DFT results

PET-OMAD-S (machine-learned potential) run on Ga1 In1 N2 [Cm] finished: formation enthalpy = -0.26 eV atom⁻¹
GGA-PBEsol run on L12 Ni3Ge [Pm-3m] finished: average vF = 1.580 10⁵ m/s
PBE+U run on Al8 Ca1 Eu1 [Cmmm] finished: largest local magnetic moment (spin contribution) = 6.848 μ_B
DFT-LDA run on Ag1 Ga1 Te2 [R3m] (remark: doubtful: it includes the strain energy of another functional's geometry) finished: formation enthalpy = 0.02 eV atom⁻¹; vs experimental value: Ag1 Ga1 Te2 (I-42d): formation enthalpy = -0.3633 eV/atom
r²SCAN run on rock-salt MgS [Fm-3m], +5.4% shear strain between [001] and [110] finished: total (electronic + ionic) dielectric constant = 14.6; vs experimental value: unstrained MgS (rock salt, Fm-3m): static permittivity = 11
GGA-PBEsol run on Al3 In2 N5 [R3m], -1% biaxial strain in the (0001) plane finished: ε⊥ (normal to the (0001) plane) = 0.487 %
PBE0@PBE run on Ge1 O6 Zr2 [Immm] finished: calculated lowest direct band-gap energy E_dir = 3.149 eV
GGA-PBE run on Hf1 Si1 Sm1 [I4/mmm], at 2 GPa finished: electronic density of states near the Fermi level (within about 0.2 eV) = 3.001 states/eV per atom, spin polarization P close to the Fermi level = 76.56 %, largest local magnetic moment (spin contribution) = 5.676 μ_B
GW (G0W0@PBE) run on LiF [Fm-3m] finished: calculated bandgap energy = 13.30 eV; vs experimental value: band gap = 13.6 eV (direct)
GGA-PBE run on O1 Pb1, two-dimensional structure finished: ionization potential (IP) = 4.59 eV
HSE06+D3(BJ)-ATM run on Mg2 S5 Zn3 [R3m] finished: calculated bandgap energy = 3.62 eV
WC run on Cd1 Te1 finished: Poisson's ratio (Voigt–Reuss–Hill average) = 0.347, isotropic aggregate VP = 3.229 km/s, transverse sound velocity vt of the polycrystalline aggregate = 1.564 km/s, θD from elastic constants = 161.6 K; vs experimental value: Poisson's ratio = 0.41 (zincblende), longitudinal speed of sound = 3.08 km/s, transverse speed of sound = 1.7 km/s (zincblende, 300 K), Debye temperature = 160 K (zincblende, calorimetric, low-temperature limit)
GGA-PBEsol run on Nb3 W1 [P4/mmm], +1.6% biaxial strain in the (100) plane (remark: without LO-TO splitting) finished: highest Γ-point phonon frequency = 242 cm⁻¹
PET-OMat-S (machine-learned potential) run on As2 Co1 [Pnnm] finished: formation enthalpy = -0.29 eV atom⁻¹; vs experimental value: formation enthalpy = -22 kcal/mol (marcasite, 298 K)
r²SCAN run on O2 Si1 [I4/mmm], +0.5% biaxial strain in the (001) plane finished: ε⊥ (normal to the (001) plane) = -0.456 %
LDA (VWN) run on Pb2 Se1 Sn1 Te2 [P3̄m1], -1.2% uniaxial strain along [11-20] finished: calculated lowest direct band-gap energy E_dir = 0.313 eV
GGA-PBEsol run on Ge1 Hf1 O4 [P4̄2₁m] finished: ρ = 7.929 g/cm³, mean nearest-neighbour distance = 1.938 Å, lattice constant a = 4.630 Å
r²SCAN run on Cs1 O1 [Immm] finished: cell volume per atom = 26.4 Å³/atom; vs experimental value: volume = 26.11 Å³/atom (diffraction)
AM05 run on GaBCO, sheet (remark: doubtful) finished: ionization potential (IP) = 5.95 eV
vdW-DF-cx run on TaW3S7Te [Cm] finished: cell volume per atom = 19.0 Å³/atom
GGA-PBEsol run on As6 Ga2 In5 P1 [R3m], +0.75% biaxial strain in the (0001) plane finished: total energy per atom referenced to zero strain = 1.057 meV per atom, average in-plane normal stress (+ tensile, − compressive) = 0.903 GPa
PET-OMAD-S (machine-learned potential) run on Be1 Mg1 Se4 [P2₁/c] finished: isotropic shear modulus μ (Hill approximation) = 41.52 GPa, isotropic Young's modulus in the Voigt–Reuss–Hill (VRH) scheme = 102.6 GPa, Poisson's ratio (Voigt–Reuss–Hill average) = 0.236, isotropic aggregate VP = 4.885 km/s, transverse sound velocity vt of the polycrystalline aggregate = 2.872 km/s, θD from elastic constants = 353.9 K
GGA-PBE run on MnCu2P [I41/amd] finished: cell volume per atom = 12.5 Å³/atom
PBE+U run on Gd3Au6Sn3Si2 [Pmmn] finished: cell volume per atom = 21.4 Å³/atom
GGA-PBEsol run on In2 Mg1 O6 Zn2 [R3m], +0.8% biaxial strain in the (0001) plane finished: ε⊥ (normal to the (0001) plane) = -0.682 %
DFT-LDA run on 2H-GaS finished: bulk modulus = 38 GPa; vs experimental value: bulk modulus = 37 GPa
MS2 run on Ga3 In1 P4 [R3m] finished: hole effective mass (harmonic mean over directions) = 0.279 m_0
PBE+D3(BJ) run on Au1 F4 Ga1 [Cmmm] (remark: doubtful: the gap is so narrow that the bands may be inverted) finished: electron effective mass m* = 0.62 m_0
GGA-PBE run on C4 Mo3 V3 [Amm2] finished: magnetization M = 0.00 μB/atom
PET-OMat-S (machine-learned potential) run on Hf1 N1 Zr1 [Cmmm], -1% uniaxial strain along [010] (remark: without LO-TO splitting) finished: highest Γ-point phonon frequency = 503 cm⁻¹
GGA-PBEsol run on Al6 As7 Ga1 [I4̄m2] finished: calculated bandgap energy = 1.32 eV
GGA-PBE run on Al1 Bi1 O3 [P6₃/mmc], on the lattice of LuAlO3 finished: electron effective mass m* = 0.27 m_0